Computed values

Sr2TeS (P4/mmm) | GW (G0W0@PBE) | calculated band gap: 3.0 eV
Sr2CuO4(0 0 1) (I4/mmm, no. 139), 6.2 Å film | PBE | calculated band gap: 0.0 eV
Bi2Sb2SeTe5 (C2/m), sheet, 2 layers | HSE06@PBE | calculated band gap: 0.8 eV
BiSi2NbO8 (I-4m2) | PBE | calculated band gap: 1.0 eV
zincblende indium arsenide(1 1 0) (F-43m, no. 216), 4.3 Å film | HSE06 | calculated band gap: 2.2 eV [measured: bulk InAs (zincblende, F-43m): band gap = 0.35 eV (298 K, direct)]
gray antimony (Sb), (11-20)-oriented surface, 8.7 Å film | PBEsol | calculated band gap: 0.0 eV [measured: bulk Sb (amorphous): band gap = 0.1 eV]
SnSSe (P21/m, no. 11) | HSE06@PBE | calculated band gap: 1.3 eV [measured: SnSSe (alloy, P-3m1): band gap = 1.59 eV (nanostructure, diffuse reflectance)]
Hf3SnSe8 (P-3m1) | optB88-vdW | calculated band gap: 0.0 eV
germanium diselenide(1 1 0) (I-42d, no. 122), 8.5 Å film | LDA | calculated band gap: 1.4 eV [measured: bulk GeSe2 (amorphous, glass): optical gap = 2.24 eV (approximate)]
β-indium monoselenide | HSE06@PBE | calculated band gap: 1.0 eV [measured: band gap = 1.34 eV (as the energy of the lowest free exciton, at 17 K, by optical absorption, on a single crystal)]
rocksalt zinc oxide(1 1 0), 15.1 Å film | PBEsol+D3(BJ) | calculated band gap: 0.2 eV [measured: bulk ZnO (P63mc): band gap = 3.25 eV]
fluorite CdF2 (Fm-3m), (110) surface, 15.2 Å film | LDA | calculated band gap: 2.6 eV [measured: bulk CdF2 (Fm-3m): band gap = 7.8 eV (an indirect gap, at an unstated temperature)]
HfVO4 (P21), (001) surface, 14.9 Å film | r2SCAN | calculated band gap: 0.0 eV
Cd2SeTe (P3m1) | PBEsol | calculated band gap: 0.2 eV
TiPBr (P3m1, no. 156), freestanding sheet, 2 layers | HSE06 | calculated band gap: 1.5 eV
chalcopyrite CuGaSe2 (I-42d), (110) surface, 5.9 Å film | PBEsol | calculated band gap: 0.6 eV [measured: bulk CuGaSe2 (chalcopyrite, I-42d): band gap = 1.67 eV (direct)]
CdHgS2(11-20) (P3m1, no. 156), 8.4 Å film | PBE | calculated band gap: 1.4 eV
GaAlN2(11-20) (R3m, no. 160), 6.3 Å film | HSEsol | calculated band gap: 3.2 eV
diamond-cubic germanium(1 1 1), 6.7 Å film, hydrogen-capped | HSEsol | calculated band gap: 1.2 eV
SnPtS4 (P2/m, no. 10), freestanding sheet, 1 layer | PBE+D3(BJ) | calculated band gap: 1.2 eV
rhombohedral lithium niobate (R3c, no. 161) | PW91 | calculated band gap: 3.5 eV [measured: band gap = 4.0 eV (approximate value)]
CsRbCaZnBr6 (F-43m) | PBE | calculated band gap: 2.5 eV
In2Ga3Al3N8 (Pm) | TPSS | calculated band gap: 1.4 eV
Sc3AlN4 (P2/c, no. 13) | LDA | calculated band gap: 0.2 eV
chalcopyrite magnesium silicon nitride(1 1 0), 11.4 Å film | HSE06@PBE | calculated band gap: 4.0 eV [measured: bulk MgSiN2 (Pna21): band gap = 5.6 eV (X-ray emission and absorption)]
CdCl2 (P-4m2) | PBE0@PBE | calculated band gap: 5.0 eV [measured: CdCl2 (phase not stated): band gap = 6.7 eV (35 K, approximate, onset of interband transition above exciton peak, reflectance)]
Zn3S2Se(0 1 0) (Imm2, no. 44), 11.6 Å film | HSE06@PBE | calculated band gap: 3.0 eV
PbCdTe2(1 0 0) (Pmn21, no. 31), 4.6 Å film | LDA | calculated band gap: 1.0 eV
rock-salt LiCl (Fm-3m) | HSEsol | calculated band gap: 7.8 eV [measured: band gap = 9.5 eV (rock-salt, approximate)]
In3AlP4 (P3m1) | HSE06@PBE | calculated band gap: 1.9 eV [measured: In3AlP4 (alloy, P63mc): band gap = 2.05 eV (nanostructure, 300 K, cathodoluminescence)]
Ru2PtNi(1 1 0) (Pmmm, no. 47), 6.5 Å film | r2SCAN | calculated band gap: 0.0 eV
potassium phosphide(0001) (P63/mmc, no. 194), 15.2 Å film | HSE06@PBE | calculated band gap: 0.8 eV